Simulation summary

Calculations on the neutral point defect Vac<sub>Ga</sub> in niobium gallium carbide (Nb<sub>3</sub>GaC) (space group No. 63) (30-atom host supercell) with DFT-HSE06 yield a density of states N(E) averaged over approximately E<sub>F</sub> ± 0.4 eV of 0.400 states/eV per atom.

Calculations on tantalum niobium vanadium nitride (TaNbVN<sub>3</sub>) (space group No. 156) with WC yield an E<sub>form</sub> of -1.30 eV per atom.

With DFT-HSE06, we obtain for a (11-20) slab of intermetallic Ni<sub>2</sub>AuSn<sub>4</sub> (space group No. 166) (film thickness 10.5 Å) a density of states N(E) averaged over approximately E<sub>F</sub> ± 0.2 eV of 0.368 states/eV per atom.

With DFT-PBEsol, we obtain for Ba4PBr5 (space group Immm) a CBM effective mass of 0.48 m₀.

Calculations on a (110)-cut slab of intermetallic PdCuZnAl (around 11 angstroms thick, outermost aluminum swapped out for tin) with BEEF-vdW yield a density of states N(E) averaged over approximately E<sub>F</sub> ± 0.2 eV of 0.295 states/eV per atom.

Calculations on rubidium niobium iodide (RbNbI<sub>6</sub>) (space group No. 148) with DFT (LDA) (remark: doubtful) yield a CBM effective mass of 0.62 m₀.

With DFT-HSE06, we obtain for a (010) slab of niobium palladium silicide (NbPdSi) (space group No. 62) (film thickness 5.6 Å) a work function of 4.44 eV.

With DFT-PBEsol, we obtain for a neutral Sn vacancy in AgCuHgSnTe4 (space group I-4) (32-atom cell) (remark: doubtful: the moment doesn't fit the electron count, so bands are partly filled on this k-mesh) a total magnetization of the cell of 0.744 μB and a largest single-site spin moment (m<sub>max</sub>) of 0.061 μB.

With MACE-MPA-0 (machine-learned potential), we obtain for Fe8Al5ZnGe2 (space group I4mm) (far pair) (remark: doubtful: it relaxed to a cell whose proportions differ from the given one's by over 8%) an E<sub>int</sub> of the pair (< 0 for attraction) of -0.176 eV.

With DFT-HSE06, we obtain for a (100) slab of In<sub>2</sub>TeS<sub>4</sub> (space group No. 87) (film thickness 14.5 Å) a computed VBM–CBM gap of 2.33 eV.

Calculations on the (11-20) surface of Ir2Cu3Al3 (space group P3m1) (6.2 Å film) with DFT-r2SCAN yield a work function of 4.71 eV.

With DFT-HSE06, we obtain for yttrium bismuth telluride (Y<sub>3</sub>BiTe<sub>2</sub>) (space group No. 12) (remark: doubtful: it includes the strain energy of another functional's geometry) an E<sub>form</sub> of -1.42 eV per atom.

Calculations on Y substituting for Ba (site 1 of 2) in Ba3ScIr2O9 (space group P-3m1) (1 in 6) with MS-PBEl yield a density of states N(E) averaged over approximately E<sub>F</sub> ± 0.4 eV of 0.400 states/eV per atom, a near-E<sub>F</sub> spin polarization of -48.67 %, a total magnetization of the cell of 4.997 μB and a largest single-site spin moment (m<sub>max</sub>) of 0.912 μB.

With DFT-PBEsol, we obtain for the point defect Zn<sub>Cu</sub> in lutetium copper oxide (LuCu<sub>2</sub>O<sub>4</sub>) (space group No. 88) (1 out of 8) a density of states N(E) averaged over approximately E<sub>F</sub> ± 0.4 eV of 0.343 states/eV per atom, a near-E<sub>F</sub> spin polarization of 23.86 %, a total magnetization of the cell of 2.668 μB and a largest single-site spin moment (m<sub>max</sub>) of 0.343 μB.

Calculations on the point defect Sb<sub>Cd</sub> in CdCuAgSiS<sub>4</sub> (space group No. 82) (1 out of 4) with DFT-r2SCAN yield a cell length a of 5.691 Å, a c-axis length of 10.30 Å, a mean dopant-site bond length (CN = 4) of 2.698 Å and a relative change in volume per atom of 1.443 %.

Calculations on a neutral O vacancy (site 2 of 4) in Mg3Zn4O7 (space group C2) (28-atom cell) with DFT-r2SCAN yield a computed largest eigenvalue gap in the neighborhood of the Fermi level of 2.510 eV and a computed ε(lowest unoccupied) − ε(highest occupied) of 2.510 eV.

Calculations on the neutral point defect Vac<sub>Bi</sub> in a sheet of zinc bismuth fluoride (ZnBi<sub>2</sub>F<sub>12</sub>) (30-atom host supercell) with DFT (LDA) (remark: doubtful) yield an ionization energy of 10.07 eV.

Calculations on barium silver germanide (Ba<sub>4</sub>AgGe) (space group No. 15) with DFT-PBEsol yield a density of states N(E) averaged over approximately E<sub>F</sub> ± 0.4 eV of 1.009 states/eV per atom.

Calculations on a (110) slab of NbTi<sub>2</sub>CN<sub>2</sub> (space group No. 107) (film thickness 8.6 Å) with DFT-r2SCAN yield a computed VBM–CBM gap of 0.00 eV.

With DFT-r2SCAN, we obtain for SrCaAu3Ag (space group C2) an average distance d<sub>avg</sub> from Sr to the 12 nearest atoms of 3.344 Å and an average distance d<sub>avg</sub> from Ca to the 12 nearest atoms of 3.284 Å.

With DFT-r2SCAN, we obtain for a (0001) slab of tantalum sulfide (Ta<sub>3</sub>S<sub>4</sub>) (space group No. 176) (film thickness 6.6 Å) an average nearest-neighbor distance of 2.385 Å, a vertical distance between the film's topmost and bottommost nuclei of 5.468 Å and a smallest interatomic separation of 2.279 Å.

In the lab, Rb2CrCl4 (I4/mmm) shows a volume of 29.78 Å³/atom (diffraction). Calculations on Rb2CrCl4 (space group I4/mmm) with DFT-r2SCAN yield a volume per atom of 28.8 Å^3/atom.

Calculations on intermetallic RhAl<sub>2</sub>Cu<sub>2</sub> (space group No. 83) with DFT-PBEsol yield a cell length a of 6.209 Å, a c-axis length of 3.325 Å, a ρ<sub>calc</sub> of 7.358 g/cc, an average nearest-neighbor distance of 2.539 Å and an average distance d<sub>avg</sub> from Rh to the 12 nearest atoms of 2.647 Å.

With HSE12, we obtain for the point defect Al<sub>Ga</sub> (site 1 of 2) in indium gallium arsenide (In<sub>2</sub>GaAs<sub>3</sub>) (space group No. 146) (1 out of 4) a computed largest eigenvalue gap in the neighborhood of the Fermi level of 0.921 eV and a computed ε(lowest unoccupied) − ε(highest occupied) of 0.921 eV.

With DFT-HSE06, we obtain for the point defect N<sub>O</sub> (site 4 of 4) in hexagonal InGdO<sub>3</sub> (1 out of 18) (remark: doubtful: it includes the strain energy of another functional's geometry) a substitutional energy of 5.44 eV.

With DFT-PBEsol, we obtain for the point defect Be<sub>Co</sub> in cobalt zirconium silicide (Co<sub>2</sub>ZrSi<sub>2</sub>) (space group No. 139) (1 out of 10) a substitutional energy of 1.02 eV.

With DFT-PBEsol, we obtain for a (010) slab of Al<sub>4</sub>InP<sub>4</sub>As (space group No. 44) (film thickness 7.9 Å) an electron affinity χ of 4.38 eV.

With DFT (LDA), we obtain for a 2D sheet of indium telluride (InTe) (space group No. 166) (3 ML) a CBM effective mass of 0.11 m₀.

With r²SCAN+D3(BJ), we obtain for the neutral point defect Vac<sub>In</sub> (site 5 of 5) in GaIn<sub>5</sub>P<sub>4</sub>Sb<sub>2</sub> (space group No. 156) (36-atom supercell, elemental reference states) a ΔE<sub>f</sub> of 1.73 eV.

Calculations on Se substituting for B (9-fold site) in Nb3B4 (space group C2/m) (1 in 20) with PET-MAD-S 1.6 (machine-learned potential) yield a substitutional energy of 4.00 eV.

Calculations on the (10-10) surface of Au3Bi5Sb (space group P31m) (11.7 Å film) with vdW-DF-cx yield a work function of 4.03 eV.

With DFT-PBEsol, we obtain for a neutral Pt-on-Ni antisite in CoPtNi2Al4 (space group I4/mmm) (32-atom cell) a density of states N(E) averaged over approximately E<sub>F</sub> ± 0.4 eV of 0.491 states/eV per atom, a near-E<sub>F</sub> spin polarization of -11.38 %, a total magnetization of the cell of 3.152 μB and a largest single-site spin moment (m<sub>max</sub>) of 0.699 μB.